Simulation summary

## CdHgSe2 (No. 166)
PBEsol results
volume per atom: 22.6 Å³/atom

## LaYCd6 (P4/mmm), 1 + 1 superlattice
PET-OMAD-S (machine-learned potential) results
heat of formation: -0.28 eV per atom

## Co2FeAl (No. 225)
PBEsol+SOC results
D(E) averaged from about 0.4 eV below to about 0.4 eV above E_F: 0.488 states/eV per atom
max. atomic spin moment m_s: 2.692 μ_B
maximum on-site orbital magnetic moment (absolute value): 0.050 μ_B
measured: CoFe0.5Al0.5 (Pm-3m): ordered moment 2.68 μB (film, 10 nm, for Fe, 300 K, XMCD sum rules)

## AlAg (No. 164), 4/4 superlattice
HSE06 results
volume per atom: 17.0 Å³/atom
measured: AlAg (R-3m): volume 17.18 Å³/atom (diffraction)

## AuIn (No. 62)
HSE06 results
volume per atom: 21.3 Å³/atom

## WCo4Cu (F-43m)
PET-OMat-S (machine-learned potential) results
G_VRH: 90.50 GPa
modulus of elasticity (Hill average): 237.6 GPa
C11: 314.6 GPa
C12: 159.6 GPa
C44: 100.3 GPa
maximum zone-centre phonon frequency ω_max of the modelled cell: 427.5 cm^-1

## Y3ZrIr2Rh2 (No. 123), 4/4 superlattice
r2SCAN results
ρ: 10.12 g/cm^3
avg. NN distance r_NN: 2.885 Å
unit cell dimension a: 3.327 Å
lattice constant c: 28.11 Å
mean bond length at the Rh site for 8-fold coordination: 2.936 Å
mean bond length at the Ir site for 8-fold coordination: 2.942 Å

## Ni2SnTe2, 2D form, two monolayers stacked with a 180° twist, tellurium above tin
LDA results
WF: 5.07 eV

## Ir2SnGe (No. 187), 1/1 superlattice
SOGGA results
optical reflectivity at a wavelength of 589 nm: 63.04 %
589 nm refractive index: 2.011
optical extinction coefficient at a wavelength of 589 nm: 3.564
193 nm refractive index: 1.823
optical extinction coefficient at a wavelength of 193 nm: 2.699

## Cr2HfZrTa2C6 (No. 31), 2/2 superlattice
SevenNet-0 (machine-learned potential) results
remark: not the ground state
volume per atom: 11.1 Å³/atom

## PtAlIn (No. 129), 1/1 superlattice
HSE06 results
bulk elastic modulus: 121 GPa

## NiAs-type IrSn (P63/mmc)
revTPSS results
calculated electronic band gap: 0.00 eV